First-principles data

Compound, Symmetry, System, Functional, Remark, Result, lab value
monoclinic Ti₅CN₄, C2/m, -, DFT (r2SCAN), -, heat of formation -1.82 eV/atom, -
tetragonal zirconium tungsten oxide ZrWO₄, P4/mmm, -, vdW-DF-cx, -, volume per atom 10.4 Å³ per atom, -
rhombohedral lithium hydrogen fluoride, R-3m, -, PET-MAD-S 1.6+D3(BJ) (machine-learned potential), -, volume per atom 8.2 Å³ per atom, -
orthorhombic ordered NaTa₀.₅Nb₀.₅O₃, Pmm2, -, DFT-PBEsol, -, volume per atom 12.3 Å³ per atom, -
Nb2O5, Pmmn, +1% uniaxial strain along [001], CHGNet 0.3.0 (machine-learned potential), -, energy difference ΔE with respect to the unstrained lattice 0.325 meV/atom; axial stress under uniaxial loading (tensile positive) 0.724 GPa, -
germanium(II) selenide, -, "2D sheet, in-plane εxx = εyy = -1.5%", DFT-PBEsol, -, lowest zone-center optical phonon frequency (negative if imaginary) 70.42 cm^-1, -
orthorhombic ordered Mg₀.₅Zn₀.₅O, Pmc2₁, -2% uniaxial strain parallel to [100], rigid-ion Morse (force field), without LO-TO splitting, ω_max(Γ) 647 cm^-1, -
monoclinic scandium gallium nitride ScGa₂N₃, Cm, -, DFT-PBEsol, -, me* 0.22 mₑ, -
rocksalt zirconium(III) nitride, -, -, revTPSS, -, volume per atom 12.0 Å³ per atom, volume 11.99 Å³/atom (diffraction)
4H-ZnS, P63mc, -, DFT-PBE, -, unit-cell parameter a 3.848 Å; lattice parameter c 12.60 Å; density ρ 4.006 g/cc; average nearest-neighbor distance 2.358 Å; shortest Zn–X distance (X in the first shell) 2.357 Å; distance from zinc to the furthest atom in its first coordination sphere 2.362 Å, "a = 3.82, c = 12.48 Å (4H); ZnS (β, hexagonal 6mm, P63mc): density 4.1 g/cm³ (single crystal)"
monoclinic Ru-Al compound Ru₂Al₉, P2₁/c, -, SevenNet-0 (machine-learned potential), -, bulk modulus B 74 GPa, -
orthorhombic ordered In₀.₅Ga₀.₅As₀.₅Sb₀.₅, Pmm2, -, DFT-PBEsol, -, distance from indium to the furthest atom in its first coordination sphere 2.776 Å, -